formula & space group & case & method & remark & result & experimental value \\
\hline
15R-SiC & - & substitutional W on the Si site (W$_{Si}$) (site 4 of 5), 1 of 35 replaced & DFT (r2SCAN) & - & M$_{tot}$ per cell 2 Bohr magnetons & - \\
Mg$_4$Zn$_3$O$_7$ (magnesium zinc oxide) & No. 139 & - & hybrid DFT (HSE06) & - & computed largest spacing between adjacent energy levels near the Fermi level 3.732 eV; computed energy gap between occupied and unoccupied states 3.732 eV & - \\
Mg-Sc-Al compound Mg$_4$Sc$_5$Al & No. 123 & (110)-oriented surface, d$_{slab}$ = 5.0 Å & HISS & - & computed band gap 0.00 eV & - \\
(010)-oriented BiCaO$_2$Cl surface & No. 11 & d$_{slab}$ = 10.2 Å & SCAN+rVV10 & doubtful: it includes the strain energy of another functional's geometry & surface energy γ 0.73 J/m² & - \\
Nb$_3$V$_3$Mo$_6$Si$_4$ (niobium vanadium molybdenum silicide) & No. 1 & - & DFT (PBEsol) & - & formation energy -0.48 eV per atom & - \\
PdPtSb$_2$ (palladium platinum antimonide) & No. 164 & - & DFT (r2SCAN) & - & unit-cell parameter a 4.131 Å; cell parameter along the c axis 5.631 Å; mass per unit volume 10.87 g/cc; average nearest-neighbor distance ⟨d$_{NN}$⟩ 2.756 Å; shortest interatomic distance 2.742 Å & - \\
Ca-Rh-Ir-Sn compound Ca$_2$RhIr$_3$Sn$_4$ & No. 115 & neutral Sn-site vacancy (V$_{Sn}$) (site 1 of 3), 30-atom supercell, referenced to the pure elements & hybrid DFT (HSE06) & doubtful: it includes the strain energy of another functional's geometry & formation energy E$_f$ 2.66 eV & - \\
Sc-Hf-Pd compound Sc$_3$HfPd$_4$ & No. 166 & (11-20)-oriented surface, d$_{slab}$ = 11.6 Å & r2SCAN+SOC & doubtful: it includes the strain energy of another functional's geometry & surface energy γ 1.35 J/m² & - \\
ordered Sn$_{0.6}$Si$_{0.2}$Ge$_{0.2}$ & No. 160 & - & GFN1-xTB (tight binding) & doubtful: it includes the strain energy of another functional's geometry & energy of mixing ΔE$_{mix}$ (reference states: Sn$_3$Ge$_2$ and Sn$_3$Si$_2$, both in space group R3m) -48.43 meV per atom & - \\
Fe-Pt-Ni compound Fe$_2$Pt$_3$Ni & No. 123 & (110)-oriented surface, d$_{slab}$ = 3.8 Å & HSEsol & - & D(E) averaged from about 0.2 eV below to about 0.2 eV above E$_F$ 0.322 states/eV per atom; electron spin polarization in an energy window around E$_F$ -34.56 %; max. atomic spin moment m$_s$ 3.647 Bohr magnetons & - \\
V$_2$W$_3$N$_5$ (vanadium tungsten nitride) & No. 8 & - & HSEsol & - & D(E) averaged from about 0.4 eV below to about 0.4 eV above E$_F$ 0.416 states/eV per atom & - \\
Pb4Se3Te & Cmmm & S substituting for Te, 1 in 4 & M08-HX & - & computed largest spacing between adjacent energy levels near the Fermi level 3.069 eV; computed energy gap between occupied and unoccupied states 3.069 eV & - \\
CrAlSe$_3$ (chromium aluminum selenide) & No. 36 & - & rev-vdW-DF2 & - & hole effective mass m$_h$* harmonically averaged over directions 1.440 m₀; max. atomic spin moment m$_s$ 2.946 Bohr magnetons & - \\
VBr$_2$ (vanadium bromide) & No. 164 & neutral Br-site vacancy (v$_{Br}$), 27-atom supercell & r2SCAN+D3(BJ) & not the ground state & mean outward NN displacement Δr around the defect -0.030 Å; largest displacement of a host atom 0.085 Å & - \\
HfN & P63/mmc & (10-10) surface, 8.1 Å film & MACE-MPA-0 (machine-learned potential) & - & surface energy γ 1.81 J/m² & - \\
SrCaGe (strontium calcium germanide) & No. 129 & - & LAK & - & hole effective mass m$_h$* harmonically averaged over directions 0.438 m₀ & - \\
V$_4$N$_3$ (vanadium nitride) & No. 139 & substitutional Fe on the vanadium site (Fe$_{V}$) (5-fold site), 1 of 20 replaced & DFT-LDA & doubtful: it includes the strain energy of another functional's geometry & substitution energy 2.77 eV & - \\
V$_3$AlC$_2$ (vanadium aluminum carbide) & No. 194 & - & hybrid DFT (HSE06) & - & D(E) averaged from about 0.4 eV below to about 0.4 eV above E$_F$ 0.357 states/eV per atom & - \\
YMnC$_2$ (yttrium manganese carbide) & No. 194 & substitutional P on the C site (P$_{C}$), 1 of 16 replaced & PBEsol+DMFT & - & long-time d-shell moment in the paramagnet (maximum over sites) 2.384 Bohr magnetons; max. d-shell μ$_{inst}$ 2.865 Bohr magnetons & - \\
ordered Mg$_{0.5}$Cd$_{0.5}$Te & No. 123 & - & PBEsol+SOC & - & atomic volume 26.5 Å³ per atom & - \\
fluorite-type Sn$_2$Pt & - & - & DFT-LDA & - & D(E) averaged from about 0.4 eV below to about 0.4 eV above E$_F$ 0.366 states/eV per atom & - \\
Al$_4$Ga$_2$As$_3$Sb$_3$ & No. 156 & - & HISS & - & computed largest spacing between adjacent energy levels near the Fermi level 0.878 eV; computed energy gap between occupied and unoccupied states 0.878 eV & - \\
Cu3Au-type Cu$_3$Pd & - & substitutional Bi on the Cu site (Bi$_{Cu}$), 1 of 24 replaced & BEEF-vdW & - & D(E) averaged from about 0.4 eV below to about 0.4 eV above E$_F$ 0.275 states/eV per atom & - \\
CaAg$_2$GaS$_4$ (calcium silver gallium sulfide) & No. 121 & (100)-oriented surface, d$_{slab}$ = 13.6 Å & DFT (r2SCAN) & - & WF 6.41 eV & - \\
β-TaNO & No. 14 & - & hybrid DFT (HSE06) & - & unit-cell parameter a 4.966 Å; cell parameter along the b axis 5.027 Å; cell parameter along the c axis 5.170 Å; conventional-cell β 99.72 degrees & a = 4.967, b = 5.035, c = 5.183 Å (baddeleyite (monoclinic), 300 K, powder XRD, on the paper's own axes) \\
La-Ag-In compound LaAg$_3$In$_2$ & No. 194 & (10-10)-oriented surface, d$_{slab}$ = 12.4 Å & DFT (PBEsol) & - & WF 4.30 eV & - \\
Bi$_2$La$_7$SbN$_2$ & No. 139 & neutral La-site vacancy (V$_{La}$) (site 3 of 3), 24-atom supercell & DFT (r2SCAN) & - & mean outward NN displacement Δr around the defect 0.104 Å; largest displacement of a host atom 0.268 Å & - \\
MgZrNi & P-62m & - & SevenNet-0 (machine-learned potential) & - & atomic volume 17.5 Å³ per atom & - \\
BiGaSe$_3$ (bismuth gallium selenide) & No. 11 & (110)-oriented surface, d$_{slab}$ = 13.9 Å & hybrid DFT (HSE06) & - & surface energy γ 0.17 J/m² & - \\
Ti3Fe8Al & P3m1 & neutral Fe vacancy (site 1 of 4), 36-atom cell & DFT (r2SCAN) & doubtful & mean outward NN displacement Δr around the defect -0.106 Å; largest displacement of a host atom 0.118 Å & - \\
(11-20)-oriented PtTlAsO$_6$ surface & No. 149 & d$_{slab}$ = 10.2 Å & hybrid DFT (HSE06) & - & surface energy γ 1.42 J/m² & - \\
Ga$_4$Al$_2$PBi$_5$ & No. 146 & - & DFT (r2SCAN) & - & D(E) averaged from about 0.4 eV below to about 0.4 eV above E$_F$ 0.062 states/eV per atom & - \\